First-principles data

Hg₄TeSO₈ (P2) | PBEsol | effective mass of electrons 0.31 m_e
Ga₃AsSb₂(100) surface (I4̄m2), 8.5 Å slab | PBEsol | ionization energy 4.6 eV
PdTa₂S₂Se₄ (Cm), 2D sheet, thickness of 2 layers | PBEsol | density of states within about 0.2 eV of the Fermi energy 0.145 states/eV per atom
Nb₂SiC (P4/mmm) | PET-OMAD-S (machine-learned potential) | minimum optical phonon frequency ω_min at the Γ point (imaginary modes negative) -131.5 cm-1
Ta₂NbWMo₂ (Cmm2) | PET-OMat-S (machine-learned potential) | bulk modulus 223 GPa
MnNiTi₂O₆ (R3) | PET-OMat-S (machine-learned potential) (remark: not the ground state) | max. Γ phonon freq. (computed cell) 748.4 cm-1 | ΔE_mix vs. R3c MnTiO₃ and R3c NiTiO₃ 5.471 meV/atom
MgAl₂(101̄1) surface (P3̄m1), 7.6 Å slab | PBEsol | surface energy σ 0.8 J m-2
InScS₃ (P6₃/mmc), neutral point defect V_Sc, periodic cell with 30 atoms | PBE | average outward relaxation of the first-neighbor shell around the defect -0.074 Å | maximum atomic displacement in the host lattice 0.130 Å
ordered Ge₀.₆₂₅Si₀.₃₇₅ (R3m), neutral point defect Siᵢ, Si-rich limit, 32-atom supercell | PET-OMAD-S (machine-learned potential) | E_form 3.0 eV
wurtzite GaAs (P63mc) | PW91 (remark: doubtful: the gap is so narrow that the bands may be crossed or inverted) | theoretical band gap 0.1 eV; vs expt.: GaAs (phase not stated): band gap = 1.4 eV (direct, absorption edge)
H₂NiO₂ (P3̄m1), 2D sheet, thickness of 3 layers | r2SCAN+rVV10 | theoretical band gap 2.0 eV; vs expt.: bulk H2NiO2 (P-3m1): band gap = 3.5 eV (powder, UV-Vis diffuse reflectance edge)
NiAg₂Cu₃(100) surface (C2/m), 15.9 Å slab | PBEsol | density of states within about 0.2 eV of the Fermi energy 0.477 states/eV per atom
TaWS₄ (P6̄m2), point defect Sb_S (next to 3 W), 1 out of 16 | PBE+D3(BJ) (remark: doubtful) | density of states within about 0.4 eV of the Fermi energy 0.473 states/eV per atom
ordered Hf₀.₂₅Zr₀.₇₅C (P4/mmm), point defect W_Zr (site 2 of 2), 1 out of 12 | PBEsol | density of states within about 0.4 eV of the Fermi energy 0.194 states/eV per atom
diyttrium carbide electride(112̄0) surface (R3̄m), 3.6 Å slab | LDA | density of states within about 0.2 eV of the Fermi energy 0.962 states/eV per atom
LaPtIn (P-62m), (10-10) surface, 13.2 Å film | r2SCAN | surface energy σ 1.2 J m-2